At the PBEsol level, Gd2S3-type Y₂O₃ (at 7.5 GPa) shows a theoretical band gap of 2.6 eV. Experiment gives Y2O3 (cubic, Ia-3) at ambient pressure a band gap of 5.6 eV.

According to r2SCAN+D3(BJ), C7H6N4Se (P-1) has a theoretical band gap of 2.0 eV.

According to r2SCAN, tetragonal Cd1 Mg4 Pt3 (P4/mmm) has a theoretical band gap of 0.0 eV.

At the GLLB-SC level, HfS3 (P21/m) shows a theoretical band gap of 2.0 eV. When it is measured, the band gap is 2.45 eV (monoclinic P2_1/m, single crystal, UV-VIS absorption).

According to DSH, BeAu2SiTeSe3 (P1) has a theoretical band gap of 1.9 eV.

At the HSE06 level, tetragonal Ir1 Ta1 Ti2 (P4₂/mmc) shows a theoretical band gap of 0.0 eV.

According to GLLB-SC, tetragonal Ag1 Nb1 O4 Zn1 (I-4) (-0.75% biaxial strain in the (001) plane) has a theoretical band gap of 4.4 eV.

According to DSH, monoclinic C₈H₈I₄ (P2₁/c) has a theoretical band gap of 4.5 eV.

According to r2SCAN, tetragonal Eu1 Ni1 Si3 (I4mm) (on the lattice of EuNiGe3) has a theoretical band gap of 0.0 eV.

According to HSE06, orthorhombic In2 Se1 (Fmm2) (at 6 GPa) has a theoretical band gap of 0.0 eV.

At the PBEsol level, D019 Fe₃Ga (-2% biaxial strain in the (0001) plane) shows a theoretical band gap of 0.0 eV.

At the MGGAC level, trigonal As1 Ga2 In4 P5 (P3m1) shows a theoretical band gap of 1.2 eV.

According to HSE06, orthorhombic Al4 Cu2 Ni1 Rh1 (Imm2) has a theoretical band gap of 0.0 eV.

According to HSE06, tetragonal Mo2 P1 (I4/mcm) (on the lattice of Mo2B) has a theoretical band gap of 0.0 eV.

According to r2SCAN, CuFeCoSnGe (Pmma) (spins parallel) has a theoretical band gap of 0.0 eV.

At the HSE06 level, Ca2AuO2I (R-3m) shows a theoretical band gap of 2.9 eV.